With BLYP, we obtain for ScMoC2 in P63/mmc a N(E) within ~0.2 eV of E$_{F}$ of 0.677 states/eV per atom. Calculations on IrCrO4 in Cmmm with DFT (PBE) (remark: not the ground state) yield a volume per atom of 10.3 A^3/atom. With rVV10, we obtain for CrTaSe$_{2}$Te$_{2}$ in P$\bar{6}$m2, no. 187 (remark: not the ground state) a lattice parameter a of 3.575 Å, a lattice parameter c of 13.38 Å, a density ρ of 7.248 g/cm3 and an average distance from each atom to its closest neighbor of 2.676 Å. As measured, PtFe (L1_0 tetragonal, P4/mmm) has a bulk modulus of 231 GPa (300 K, high-pressure synchrotron powder XRD). With EAM (force field), we obtain for PtFe in Pm$\bar{3}$m, no. 221 (constrained to the CoFe lattice) a bulk elastic modulus of 385 GPa. With DFT (PBE), we obtain for ScCuMn2S4 in P4/mmm a net magnetization of 0.32 μB/atom. With PET-OMAD-S (machine-learned potential), we obtain for Ba$_{2}$TiSnO$_{6}$ in P4/mmm, no. 123 a volume per atom of 13.3 A^3/atom. With PET-MAD-S 1.6 (machine-learned potential), we obtain for Ge$_{2}$SnSe$_{2}$Te in Imm2, no. 44 a volume per atom of 26.4 A^3/atom. As measured, AlAs (F-43m) has a volume of 22.67 Å³/atom (diffraction). With PET-OMat-S (machine-learned potential), we obtain for B3 AlAs a volume per atom of 23.6 A^3/atom. Calculations on CsGaS$_{2}$-mC16 (biaxially strained by +2.4% in the (001) plane) with HSE06@PBE yield a calculated bandgap of 3.96 eV. With LAK, we obtain for Li$_{2}$AuSb in F$\bar{4}$3m, no. 216 a calculated bandgap of 0.00 eV. Calculations on TiGe in F-43m with HSEsol (remark: doubtful: the step to a band edge, which was taken from another method's bands, may not hold here) yield a calculated bandgap of 0.66 eV. With PET-MAD-S 1.6 (machine-learned potential), we obtain for InAl$_{2}$Sb$_{3}$ in Imm2, no. 44 a volume per atom of 31.2 A^3/atom. With HSE06@PBE, we obtain for Ca2YInSe5 in Cmc21 a calculated bandgap of 2.25 eV. With DFT (PBEsol), we obtain for LaPb$_{2}$TaO$_{6}$ in R3, no. 146 (R3 configuration, 59% heteroatomic pairs) a volume per atom of 15.5 A^3/atom. With DFT (PBE), we obtain for ordered Sc$_{0.5}$In$_{0.5}$N in R$\bar{3}$m, no. 166 (+1.5% (0001) biaxial strain, out-of-plane dimension fixed) a calculated bandgap of 1.94 eV. Calculations on ordered Hf$_{0.75}$Zr$_{0.25}$O$_{2}$ in P$\bar{4}$2m, no. 111 (-2% axial strain in the [001] direction) with HSE06@PBE yield a calculated bandgap of 6.23 eV. With DFT-LDA, we obtain for VB in Fm-3m a c$_{44}$ of 109.8 GPa, a Poisson's ratio (Voigt–Reuss–Hill average) of 0.247, a longitudinal sound speed in the polycrystalline material of 9.280 km s⁻¹, a transverse sound velocity v$_{t}$ of the polycrystalline aggregate of 5.378 km s⁻¹ and an elastic-constant Debye temperature T$_{D}$ of 843.5 K. Calculations on In4Ga3AlN8 in P-4 (+3% biaxial strain in the (001) plane) with HSE06@PBE yield a calculated bandgap of 1.52 eV. With SCAN, we obtain for ordered FeSe$_{0.75}$Te$_{0.25}$ in Pmm2, no. 25 a net magnetization of 1.16 μB/atom. Calculations on FeB-type YPt (+1.2% axial strain in the [001] direction) with DFT (PBE) yield a N(E) within ~0.2 eV of E$_{F}$ of 0.613 states/eV per atom. With DFT-LDA, we obtain for ordered In$_{0.75}$Al$_{0.25}$N in C2/m, no. 12 a calculated bandgap of 0.84 eV. Calculations on TiWCS in P$\bar{6}$m2, no. 187 with DFT (PBEsol) yield an E$_{form}$ of -0.76 eV atom⁻¹. Experiment gives unstrained BaTiO3 (tetragonal, P4mm) a smallest direct gap of 3.13 eV (single crystal, 298 K, from k^2 extrapolation, optical absorption edge). With HSE06 hybrid DFT, we obtain for orthorhombic perovskite BaTiO$_{3}$ (+1.5% axial strain in the [100] direction) a calculated smallest valence-to-conduction band gap at the same k-point of 4.080 eV. With r2SCAN meta-GGA, we obtain for K$_{2}$ZrO$_{3}$ in Pnma, no. 62 ([001]–[010] shear strain: +2.25%) an average electron effective mass of 0.54 m₀. With r2SCAN meta-GGA, we obtain for Pb$_{3}$ZrTi$_{2}$O$_{9}$ in Pmm2, no. 25 (biaxially strained by +2% in the (010) plane) a lattice parameter a of 4.059 Å, a cell length b of 11.67 Å, a lattice parameter c of 4.407 Å, a density ρ of 7.580 g/cm3, an average distance from each atom to its closest neighbor of 2.022 Å and a shortest O–neighbor distance in the first coordination shell of 1.750 Å. With SevenNet-l3i5 (machine-learned potential), we obtain for GeZrN2 in R-3m a c$_{44}$ of 4.48 GPa, a Poisson's ratio (Voigt–Reuss–Hill average) of 0.433, a longitudinal sound speed in the polycrystalline material of 6.120 km s⁻¹, a transverse sound velocity v$_{t}$ of the polycrystalline aggregate of 2.110 km s⁻¹ and an elastic-constant Debye temperature T$_{D}$ of 300.1 K. Calculations on TaSi$_{4}$C$_{5}$ in P3m1, no. 156 with DFT-LDA (remark: doubtful: it includes the strain energy of another functional's geometry) yield an E$_{form}$ of -0.09 eV atom⁻¹. As measured, Li2SrTa2O7 (I4/mmm) has a = 3.95, c = 18.2 Å (diffraction). With DFT (PBE), we obtain for Li2SrTa2O7 in I4/mmm a lattice parameter a of 3.978 Å, a lattice parameter c of 18.49 Å, a density ρ of 6.529 g/cm3, an average distance from each atom to its closest neighbor of 2.051 Å, a shortest O–neighbor distance in the first coordination shell of 1.895 Å and a longest O–neighbour distance in the first coordination sphere of 2.115 Å. Calculations on Hg5Se2Te3 in R3m (on the lattice of Cd5Se2Te3) with DFT (PBE) yield an average distance from each atom to its closest neighbor of 2.772 Å and a mean Hg-site bond distance (CN = 4) of 2.800 Å. With PBE+D3(BJ), we obtain for TiS2 in P63mc (on the lattice of SnS2) an average distance from each atom to its closest neighbor of 2.487 Å and a mean Ti-site bond distance (CN = 6) of 2.487 Å. Calculations on TaReS$_{4}$ in P$\bar{6}$m2, no. 187 with DFT-LDA yield a N(E) within ~0.2 eV of E$_{F}$ of 0.732 states/eV per atom. In experiments on unstrained ZnGeN2 (Pna21), the band gap is 3.2 eV. Calculations on orthorhombic ZnGeN2 in Pna21 (+3% shear strain between [001] and [010]) with HSE06@PBE yield a calculated smallest valence-to-conduction band gap at the same k-point of 3.248 eV.